BeHg5S3Se3 (P3m1, no. 156) by PET-MAD-S 1.6 (machine-learned potential) => volume 25.8 Å³ per atom
Au7Cu (Fmmm, no. 69) by MACE-MPA-0 (machine-learned potential) => shear modulus (Hill average) 19.85 GPa, Young's modulus (Hill average) 56.76 GPa, Poisson's ratio (Hill average) 0.430, longitudinal speed of sound in a polycrystal 3.062 km/s, transverse speed of sound in a polycrystal 1.076 km/s, elastic Debye temperature 140.3 K
CsCl-type CsBr (Pm-3m), -2.4% biaxial strain in the (110) plane by DD-r2SCANH => calculated smallest direct gap 7.156 eV [expt.: unstrained CsBr (Pm-3m): band gap = 7.3 eV]
A-type Lu2O3 (P-3m1) by GAM => volume 13.6 Å³ per atom [expt.: Lu2O3 (I213): volume = 13.94 Å³/atom (diffraction)]